Calculated properties

## CoSn4 (space group Ccce)
DFT (PBEsol) results
atomic volume: 22 Å³ per atom

## Hf2Mo3VC6 (space group P3m1)
r2SCAN+SOC results
atomic volume: 11 Å³ per atom

## In3Ga2As4Sb (space group R3m), biaxially strained by +2% in the (0001) plane
r2SCAN meta-GGA results
atomic volume: 28 Å³ per atom

## Zr4AuAlN2 (space group P-6m2)
r2SCAN meta-GGA results
atomic volume: 16 Å³ per atom

## Lu2RuNi3 (space group R-3m), biaxially strained by -2.4% in the (10-10) plane
PET-OMat-S (machine-learned potential) results
atomic volume: 15 Å³ per atom

## LaAuNiZn (space group R3m)
r2SCAN meta-GGA results
atomic volume: 20 Å³ per atom

## In2S2Se (space group R-3m)
DFT-LDA results
atomic volume: 22 Å³ per atom

## Al3PAs2 (space group I-4m2)
PET-OMat-S (machine-learned potential) results
atomic volume: 23 Å³ per atom

## CsK2Co3Se6 (space group C2/m)
PET-OMat-S (machine-learned potential) results
atomic volume: 23 Å³ per atom

## RuB2 (space group Pmmn)
DFT (PBEsol) results
atomic volume: 9 Å³ per atom
experiment: volume = 8.97 Å³/atom (diffraction)

## FeSc3N (space group Pm-3m)
r2SCAN meta-GGA results
atomic volume: 17 Å³ per atom

## LaPd2Au4 (space group I4/mmm)
r2SCAN+SOC results
atomic volume: 19 Å³ per atom

## Cs2NiF6 (space group Fm-3m)
DFT (PBEsol) results
atomic volume: 19 Å³ per atom

## Pb2Fe2OS2F2 (space group I4/mmm), biaxially strained by -1% in the (001) plane
HISS results
atomic volume: 17 Å³ per atom

## MoPd3 (space group Pmmn)
HSE06 hybrid DFT results
atomic volume: 15 Å³ per atom

## CsRbK2CdAs2 (space group R3m)
DFT (PBEsol) results
atomic volume: 41 Å³ per atom

## CaP2N4 (space group Cc)
PET-OMat-S (machine-learned potential) results
atomic volume: 12 Å³ per atom

## Mg2HgZnSeTe3 (space group Cm)
SOGGA results
atomic volume: 30 Å³ per atom

## BaSr3AsBiO (space group I4mm)
HSE06 hybrid DFT results
atomic volume: 31 Å³ per atom

## SrPt2Al (space group R-3m)
PET-MAD-S 1.6 (machine-learned potential) results
atomic volume: 22 Å³ per atom

## Y10ZnIn (space group I4/mmm)
DFT (PBEsol) results
atomic volume: 29 Å³ per atom

## ZrRuFeSi (space group Imm2)
MACE-MPA-0 (machine-learned potential) results
atomic volume: 14 Å³ per atom

## anticotunnite Li2O, +0.8% strain applied along the [100] axis
DFT (PBEsol) results
atomic volume: 8 Å³ per atom
experiment: unstrained Li2O (Fm-3m): volume = 8.23 Å³/atom (diffraction)

## V3Mo2 (space group R-3m), at 3 GPa
HSE06 hybrid DFT results
atomic volume: 14 Å³ per atom

## Pd3Sn2S2 (space group R-3m)
DFT (PBEsol) results
atomic volume: 19 Å³ per atom

## CuInAg (space group P2_1/m)
MACE-MPA-0 (machine-learned potential) results
atomic volume: 17 Å³ per atom

## TiNb3S8 (space group R3m)
rVV10 results
atomic volume: 20 Å³ per atom

## Ni3Zn3Ga (space group R-3m)
r2SCAN+rVV10 results
atomic volume: 13 Å³ per atom

## In2SbAlAs4 (space group R3m)
r2SCAN meta-GGA results
atomic volume: 28 Å³ per atom

## Y4InAl2N7 (space group R3m)
PET-MAD-S 1.6 (machine-learned potential) results
atomic volume: 12 Å³ per atom

## In2GaAs2Sb (space group P3m1)
PET-MAD-S 1.6 (machine-learned potential) results
atomic volume: 29 Å³ per atom

## HfTiNi2Si8 (space group P2/m)
DFT (PBEsol) results
atomic volume: 15 Å³ per atom